DFT results

formula	symmetry	system	theory	remark	result	experiment
hexagonal GeSi4C7	P-6	-	PBE+D3(BJ)	-	cell volume per atom 13 Å³ per atom	-
ordered Hf0.5Zr0.5NBr	-	two-dimensional structure	DFT-LDA	-	electron affinity χ 4.6 eV	-
hexagonal VBaS3	P63/mmc	-	r²SCAN+rVV10	doubtful: it includes the strain energy of another functional's geometry	enthalpy of formation -1.7 eV per atom	-
MoGe2	Pnma	+2.4% uniaxial strain along [100]	GGA-PBEsol	-	density of states within about 0.4 eV of the Fermi energy 0.164 states/eV per atom; ΔE vs. the undeformed cell 6.813 meV per atom; stress along the uniaxial loading direction (positive for tension) 5.803 GPa	-
HfZrSe4	P-3m1	-	PET-OMAD-S+D3(BJ) (machine-learned potential)	without LO-TO splitting	highest phonon wavenumber at q = 0 (without LO–TO splitting) 271 1/cm	-
tetragonal SiC	I-4m2	-2% biaxial strain in the (001) plane	GGA-PBEsol	doubtful	ΔE vs. the undeformed cell 8.154 meV per atom	-
tetragonal SnZrPb2O6	P4/mmm	at 9 GPa	LAK	-	computed minimum direct energy gap 3.171 eV	-
monoclinic Al4N3F3	C2	-	DFT-LDA	doubtful: it includes the strain energy of another functional's geometry	enthalpy of formation -2.2 eV per atom	-
PbGe2Te3	P-3m1	-	PET-MAD-S 1.6 (machine-learned potential)	-	enthalpy of formation -0.2 eV per atom	-
tetragonal Pd2CeSi2	I4/mmm	-2.4% biaxial strain in the (001) plane, other dimensions held	PW91	-	N(EF) 1.141 states/eV per atom	-
orthorhombic NiMnCoS4	Imma	-	MACE-MPA-0 (machine-learned potential)	-	bulk modulus 108 GPa	-
rhombohedral ordered Ge1.5Sn1.5N4	R3	-	GGA-PBEsol	doubtful	harmonic mean of the directional hole effective masses 1.699 mₑ	-
orthorhombic Sn2F3I	Cmcm	+1% uniaxial strain along [100]	GGA-PBEsol	-	cell volume per atom 22 Å³ per atom	unstrained Sn2F3I (Cmcm): volume 22.97 Å³/atom (diffraction)
tetragonal ordered CdS0.5Se0.5	P-4m2	+2% uniaxial strain along [100], other dimensions held	PBEsol+D3	-	ΔE vs. the undeformed cell 2.811 meV per atom; stress along the uniaxial loading direction (positive for tension) 1.699 GPa	-
tetragonal HfO2	I4/m	-	GGA-PBE	-	computed minimum direct energy gap 4.532 eV	HfO2 (monoclinic, P21/c): smallest direct gap 5.61 eV (powder, 300 K, diffuse reflectance)
trigonal HgGeN2	P3m1	-	SCAN	doubtful	density of states within about 0.2 eV of the Fermi energy 0.132 states/eV per atom	-
monoclinic AlGa2YN4	Pm	-	PET-MAD-S 1.6 (machine-learned potential)	-	modulus of rigidity (Hill average) 68.71 GPa; modulus of elasticity (Hill average) 181.1 GPa	-
Sn3Si2GeS12	P2	at 2.5 GPa	GGA-PBEsol	-	computed minimum direct energy gap 1.471 eV	-
CdGeCl6	-	sheet	MACE-MPA-0 (machine-learned potential)	without LO-TO splitting	highest phonon wavenumber at q = 0 (without LO–TO splitting) 299 1/cm	-
hexagonal Ni	P63/mmc	started as P63/mmc	DFT-LDA	-	net magnetic moment μ 0.6 μ_B/atom	Ni (Fm-3m): saturation moment per atom 0.616 μB (near 0 K)
rhombohedral Pd4ZrCaAs2	R-3m	at 2 GPa	GGA-PBEsol	-	lattice parameter a 4.537 angstrom; c-axis length 22.86 angstrom; ρ_calc 8.637 g/cc; ⟨dNN⟩ 2.673 angstrom	-
Mg4SeTe3	P-4m2	+0.75% biaxial strain in the (100) plane	HSE06@PBE	-	computed E_gap 2.9 eV	-
trigonal ordered In0.25Ga0.75S	P3m1	-	PBE+D3(BJ)	-	ρ_calc 4.176 g/cc; ⟨dNN⟩ 2.392 angstrom; lattice parameter a 3.655 angstrom; c-axis length 15.55 angstrom; S-site bond length averaged over the 3 nearest neighbours 2.392 angstrom	-
rhombohedral Li3InO2	R-3m	-	GGA-PBE	-	enthalpy of formation -1.2 eV per atom	-